First-principles data

Within PBEsol, AsGaPTl(11-20) (P3m1, trigonal) (10.2 Å thick film) is found to have a surface energy of 0.33 J/m2.
CoNi3Si8 (Cmmm) was studied in PBE, where its DOS within ~0.4 eV of EF equals 0.199 states/eV per atom.
Within r2SCAN+D3(BJ), Bi₂InSbTe₆ (Cm, monoclinic) is found to have a me* of 0.24 mₑ.
Within PBE, FeMnNi₂(100) (I-4m2, tetragonal) (7.1 Å thick film) is found to have a surface energy of 2.07 J/m2.
The (100) surface of YTaO4 (P21) (15.3 Å film) was studied in PBEsol, where its ionisation energy equals 6.83 eV.
A neutral Nb vacancy (site 2 of 3) in TaNbP2 (Cm) (36-atom cell) was studied in LDA (remark: doubtful), where its net μ_spin per cell equals 0.004 Bohr magnetons and its highest spin moment of any atom equals 0.001 Bohr magnetons.
ThCd3 (P63/mmc) was studied in PET-MAD-S 1.6 (machine-learned potential), where its formation energy per atom equals -0.19 eV atom⁻¹.
When GeS (orthorhombic layered, Pnma) is measured, the ionisation energy is 5.74 eV (XPS). Within HSEsol, GeS(11-20) (R3m, rhombohedral) (15.0 Å thick film) is found to have an ionisation energy of 5.07 eV.